Calculated properties

DFT (r2SCAN) predicts that WS3 (Cmcm, No. 63) has a crystallographic density Dx of 3.086 g cm⁻³, an avg. NN distance rNN of 2.157 angstrom, a cell parameter a of 8.290 angstrom, a unit-cell parameter b of 9.607 angstrom, a cell parameter along the c axis of 7.568 angstrom and a mean first-shell distance at the S site of 2.193 angstrom.
When Y2O3 (Ia-3) is measured, the density is 5.01 g/cm³ (298 K). DFT (PBEsol) predicts that Y2O3 (Pbcn, No. 60) has a crystallographic density Dx of 5.421 g cm⁻³, an avg. NN distance rNN of 2.223 angstrom, a cell parameter a of 8.274 angstrom, a unit-cell parameter b of 5.730 angstrom, a cell parameter along the c axis of 5.837 angstrom and an average of the 6 shortest interatomic distances from the Y site of 2.282 angstrom.
DFT (PBE) predicts that Mg8S7Se (P3m1, No. 156) has a crystallographic density Dx of 2.197 g cm⁻³, an avg. NN distance rNN of 2.471 angstrom, a cell parameter a of 4.056 angstrom, a cell parameter along the c axis of 26.40 angstrom and an average of the 4 shortest interatomic distances from the Mg site of 2.482 angstrom.
DFT (PBE) predicts that CsLiSO (P3m1) has a crystallographic density Dx of 2.982 g cm⁻³, an avg. NN distance rNN of 2.166 angstrom, a cell parameter a of 4.840 angstrom, a cell parameter along the c axis of 10.31 angstrom and a mean first-shell distance at the Cs site of 3.231 angstrom.
DFT (PBE) gives CuCo2Ni (I4/mmm) a crystallographic density Dx of 8.926 g cm⁻³, an avg. NN distance rNN of 2.462 angstrom, a cell parameter a of 3.482 angstrom, a cell parameter along the c axis of 7.367 angstrom and an average of the 12 shortest interatomic distances from the Cu site of 2.510 angstrom.
DFT (PBE) gives GePdO2 (Imma, No. 74) a crystallographic density Dx of 6.345 g cm⁻³, an avg. NN distance rNN of 2.058 angstrom, a cell parameter a of 5.206 angstrom, a unit-cell parameter b of 9.446 angstrom, a cell parameter along the c axis of 4.492 angstrom and an average of the 4 shortest interatomic distances from the Ge site of 2.111 angstrom.
DFT (PBE) gives PtCo2Ni (P4/mmm, No. 123) a crystallographic density Dx of 12.62 g cm⁻³, an avg. NN distance rNN of 2.565 angstrom, a cell parameter a of 3.628 angstrom, a cell parameter along the c axis of 3.714 angstrom and an average of the 12 shortest interatomic distances from the Pt site of 2.586 angstrom.
As measured, SiS2 (orthorhombic, Ibam) has a density of 2.04 g/cm³. DFT (LDA) predicts that SiS2 (P4_2/mnm, No. 136) has a crystallographic density Dx of 3.039 g cm⁻³, an avg. NN distance rNN of 2.229 angstrom, a cell parameter a of 5.503 angstrom, a cell parameter along the c axis of 3.327 angstrom and an average of the 3 shortest interatomic distances from the S site of 2.289 angstrom.
DFT (r2SCAN) predicts that Si5GeP8 (Pm, No. 6) has a crystallographic density Dx of 2.675 g cm⁻³, an avg. NN distance rNN of 2.233 angstrom, a cell parameter a of 9.563 angstrom, a unit-cell parameter b of 3.599 angstrom, a cell parameter along the c axis of 9.570 angstrom and a ∠(a, c) of the conventional cell of 119.7 °.
DFT (PBEsol) predicts that PbCdTe2 (Imma, No. 74) has a crystallographic density Dx of 7.911 g cm⁻³, an avg. NN distance rNN of 3.065 angstrom, a cell parameter a of 8.805 angstrom, a unit-cell parameter b of 12.44 angstrom and a cell parameter along the c axis of 8.809 angstrom.
When InSb (P63mc) is measured, a = 4.571, c = 7.522 Å (nanostructure, X-ray diffraction). When InSb (cubic -43m, F-43m) is measured, the density is 5770 kg/m³. DFT (r2SCAN) predicts that wurtzite InSb has a crystallographic density Dx of 5.578 g cm⁻³, an avg. NN distance rNN of 2.836 angstrom, a cell parameter a of 4.623 angstrom, a cell parameter along the c axis of 7.610 angstrom and an average of the 4 shortest interatomic distances from the Sb site of 2.839 angstrom.
As measured, LiCuO (I4/mmm) has a = 8.514, c = 3.809 Å (diffraction). DFT (PBE) predicts that LiCuO (I4/mmm, No. 139) has a crystallographic density Dx of 4.104 g cm⁻³, an avg. NN distance rNN of 1.895 angstrom, a cell parameter a of 8.502 angstrom, a cell parameter along the c axis of 3.873 angstrom and an average of the 2 shortest interatomic distances from the Cu site of 1.858 angstrom.
DFT (PBE) predicts that Fe5ZnO8 (F-43m) (-2.4% uniaxial strain along [110]) has a crystallographic density Dx of 5.220 g cm⁻³, an avg. NN distance rNN of 1.957 angstrom, a shortest Zn–neighbor distance in the first coordination shell of 1.959 angstrom, a largest Zn–ligand distance in the first coordination shell of 1.963 angstrom and a strain averaged over the two transverse directions of 0.813 %.
DFT (r2SCAN) gives Hf5Si4N (R-3m) a crystallographic density Dx of 9.769 g cm⁻³, an avg. NN distance rNN of 2.562 angstrom, a cell parameter a of 3.592 angstrom, a cell parameter along the c axis of 46.50 angstrom and an average of the 6 shortest interatomic distances from the Si site of 2.644 angstrom.
DFT (PBEsol) gives CeMg (Pm-3m, No. 221) (ε_[001] = +0.8%, uniaxial) a crystallographic density Dx of 5.142 g cm⁻³, an avg. NN distance rNN of 3.255 angstrom, a shortest Mg–neighbor distance in the first coordination shell of 3.255 angstrom, a largest Mg–ligand distance in the first coordination shell of 3.255 angstrom and a strain averaged over the two transverse directions of -0.346 %.
DFT (PBEsol) gives Ba2SrRu3O9 (P4/mmm, No. 123) a crystallographic density Dx of 7.202 g cm⁻³, an avg. NN distance rNN of 2.135 angstrom, a cell parameter a of 3.966 angstrom, a cell parameter along the c axis of 11.87 angstrom and an average of the 6 shortest interatomic distances from the Ru site of 1.982 angstrom.